DFT (LDA) predicts that diamond cubic Si (Fd-3m) has a V/N of 19.6 Å³/atom. Experimentally, Si (Fd-3m) has a volume of 20.02 Å³/atom (298 K, diffraction).
DFT (PBEsol) predicts that the hafnium zirconium titanium oxide HfZrTi2O8 (Imm2) (-0.8% biaxial strain in the (001) plane) has a V/N of 11.3 Å³/atom.
PBE+U gives the strontium chromium oxide Sr3CrO5 (I4/mcm) a V/N of 15.4 Å³/atom.
PET-OMAD-S (machine-learned potential) predicts that CdZn4SSe4 (R3m) (+0.75% uniaxial strain along [0001]) has a V/N of 22.9 Å³/atom.
SevenNet-l3i5 (machine-learned potential) predicts that ZrTi3N4 (R-3m) has a V/N of 10.2 Å³/atom.
DFT (LDA) predicts that chalcopyrite MgGeP2 has a V/N of 21.5 Å³/atom.
MACE-MPA-0 (machine-learned potential) predicts that AuAg9In2 intermetallic (P4/mmm) (+2.4% biaxial strain in the (100) plane) has a V/N of 18.8 Å³/atom.
rVV10 gives Al2B2N3P (P-6m2) a V/N of 15.7 Å³/atom.
PET-OMat-S+D3(BJ) (machine-learned potential) predicts that ZrSnS2Se2 (P3m1) has a V/N of 23.8 Å³/atom.
DFT (r2SCAN) predicts that rutile SnO2 (P42/mnm) (-1.5% uniaxial strain along [100]) has a V/N of 12.1 Å³/atom. Measurements on unstrained SnO2 (P42/mnm) find a volume of 11.91 Å³/atom (diffraction).
GFN1-xTB (tight binding) gives SiSn (Pmma) (-0.75% biaxial strain in the (001) plane) a V/N of 26.8 Å³/atom.
DFT (PBEsol) gives the lithium iodide LiI (P6_3mc) (-2.25% biaxial strain in the (0001) plane) a V/N of 31.1 Å³/atom. Experimentally, unstrained LiI (Fm-3m) has a volume of 27.00 Å³/atom (diffraction).